- Bi3SbSeTe5 (space group Pm), +0.5% biaxial strain in the (001) plane: HSE06+D3 longest distance from Sb to its first shell of neighbours 3.177 Å, strain normal to the (001) plane -0.469 %
- trigonal ordered Si0.5Sn0.5 (space group #156), biaxial ε∥ = -1.5%, (0001) plane: r²SCAN volume 27 Å³/atom
- rhombohedral Mg7Se5Te2 (space group #160): GGA-PBEsol calculated smallest direct gap 1.488 eV
- monoclinic C6H11Cl3O2 (space group #14): DD-RSH-CAM calculated smallest direct gap 10.04 eV
- LiVSe2 (space group R3m): GGA-PBEsol formation energy -1.0 eV/atom
- trigonal La2LuO9Sc3 (space group #156): HSE calculated smallest direct gap 4.984 eV
- CrAu3 (space group Pm-3m), -2% biaxial strain in the (001) plane: optB86b-vdW+SOC density of states within about 0.2 eV of the Fermi level 0.452 states/eV per atom, largest spin moment on one atom 3.663 μB, largest orbital moment on one atom, in size 0.032 μB
- tetragonal Ge3PdSr (space group #107): r²SCAN density of states within about 0.2 eV of the Fermi level 0.364 states/eV per atom, shear modulus (Hill average) 33.43 GPa, Young's modulus (Hill average) 88.01 GPa, elastic constant C11 116.9 GPa, elastic constant C12 58.63 GPa, elastic constant C13 60.99 GPa
- tetragonal BaS4SnSr (space group #107): SevenNet-l3i5 (machine-learned potential) lowest optical phonon at the zone centre (negative if imaginary) -48.91 cm⁻¹
- trigonal C6CrSi4W (space group #156), biaxially strained by +2.4% in the (0001) plane, cell otherwise fixed: SevenNet-l3i5 (machine-learned potential) energy relative to the unstrained cell 17.55 meV/atom, mean in-plane stress, positive in tension 10.04 GPa
- MoF6 (space group Pnma), -0.75% uniaxial strain along [001]: rev-vdW-DF2 volume 15 Å³/atom [expt.: unstrained MoF6 (Pnma): volume 14.21 Å³/atom (diffraction)]
- BaNiS2O8 (space group R-3): r²SCAN onset of strong absorption (10 per μm) 4.415 eV, reflectance at 589 nm 7.753 %, refractive index at 589 nm 1.772, extinction coefficient at 589 nm 0.000, refractive index at 193 nm 1.858, extinction coefficient at 193 nm 0.226